How well do first-principles methods describe RbVO(PO4) (P212121)?

Volume. Calculations give 15.73 Å³/atom with r2SCAN+U. In the lab it is 15.62 Å³/atom (296 K, diffraction).